VCu₂RbS₄ in Ama2
functional: r2SCAN meta-GGA
volume: 22.9 Å³ per atom
measured: volume 22.71 Å³/atom (293 K, diffraction)

InBi₃Se₆ in Pm
functional: r2SCAN+rVV10
volume: 28.2 Å³ per atom

SnHfCu₂ in P6₃/mmc
functional: r2SCAN meta-GGA
volume: 16.5 Å³ per atom

ZrLu₂O₅ in C2/c
functional: r2SCAN meta-GGA
volume: 13.7 Å³ per atom

Ag₃Li in I4/mmm
functional: r2SCAN meta-GGA
volume: 16.6 Å³ per atom

Rh₂Ti₂Sc in I4/mmm
functional: r2SCAN meta-GGA
volume: 18.1 Å³ per atom

CdMg₂S₃ in Cmc2₁
functional: r2SCAN+rVV10
volume: 23.3 Å³ per atom

ThNCl in P4/nmm
functional: r2SCAN+rVV10
volume: 19.2 Å³ per atom

GaSrSiH in P3m1
functional: r2SCAN+rVV10
volume: 18.5 Å³ per atom
measured: volume 19.00 Å³/atom (diffraction)

TaZr₄N₄ in I4/m
functional: r2SCAN meta-GGA
volume: 12.9 Å³ per atom

Mo₈Sc₇PrBa₁₆O₄₈ in Fmmm
functional: r2SCAN+U
volume: 14.1 Å³ per atom

TiRb₂O₃ in Cmce, spin-unpolarized
functional: r2SCAN+rVV10
volume: 19.5 Å³ per atom

InOsO4 in P2/c
functional: r2SCAN meta-GGA
volume: 11.8 Å³ per atom

Pd₈SiSe₁₅O₄₀ in P1
functional: HSE06+D3
volume: 14.3 Å³ per atom

Sn₄Rh₄Ca₃ in I4̄3m
functional: r2SCAN meta-GGA
volume: 23.1 Å³ per atom

Ti₁₅CrN₈ in Imm2, spin-unpolarized
functional: r2SCAN meta-GGA
volume: 12.1 Å³ per atom